Calculated properties

Calculations on SiC in Amm2 with DFT-r2SCAN yield a cell volume per atom of 11.1 A^3/atom. As measured, SiC (51-layer polytype, R3m) has a volume of 10.34 Å³/atom (diffraction).

With DFT-PBE, we obtain for trigonal MoHfP2 in No. 164 (+1.2% uniaxial strain along [11-20]) an electronic density of states near the Fermi level (within about 0.2 eV) of 0.424 states/eV per atom, an E(ε) − E(0) of 1.245 meV/atom and a σ (uniaxial, tension positive) of 2.145 GPa.

With DFT-PBEsol, we obtain for tetragonal AgPb3 in No. 139 (-0.75% biaxial strain in the (100) plane) an electronic density of states near the Fermi level (within about 0.2 eV) of 0.418 states/eV per atom, an average v_F of 9.892 10⁵ m/s, an E(ε) − E(0) of 0.282 meV/atom and a mean biaxial stress (tension positive) of -0.178 GPa.

With BLYP, we obtain for hexagonal Zr7V in No. 187 (remark: doubtful: it includes the strain energy of another functional's geometry) a formation energy from the elements of 0.13 eV per atom.

With DFT-PBE, we obtain for trigonal AgAlTe2 in No. 164 (+3% biaxial strain in the (0001) plane, other dimensions held) an average v_F of 3.947 10⁵ m/s, an E(ε) − E(0) of 15.30 meV/atom and a mean biaxial stress (tension positive) of 3.104 GPa.

With PET-OMat-S+D3(BJ) (machine-learned potential), we obtain for antifluorite Na2S in No. 225 (+0.5% biaxial strain in the (001) plane) a cell volume per atom of 22.4 A^3/atom. Measurements on unstrained Na2S (Fm-3m) find a volume of 23.39 Å³/atom (diffraction).

Calculations on trigonal MgAl2CGe in No. 156 with DFT-PBE yield a formation energy from the elements of 0.15 eV per atom.

Calculations on a two-dimensional (2D) nanosheet of CrOBr (on the lattice of CrOCl) with DFT-HSE06 yield a calculated E_gap of 3.07 eV.

Calculations on cubic Cu3Fe in No. 225 with DFT-PBE yield a magnetization M of 0.73 Bohr magnetons per atom.

Calculations on monoclinic ordered Ge0.5Si2.5N4 in No. 6 with DFT-PBEsol (remark: without LO-TO splitting) yield a maximum zone-center phonon frequency (no LO-TO splitting) of 1032 cm-1.

With SevenNet-l3i5 (machine-learned potential), we obtain for CuAu-ordered Al0.5Ga0.5N in No. 115 a lowest zone-centre optic mode frequency (negative when imaginary) of 245.2 cm-1.

Calculations on rhombohedral AuAlSTe in No. 160 with PET-OMAD-S (machine-learned potential) yield an elastic tensor component C44 of 7.42 GPa.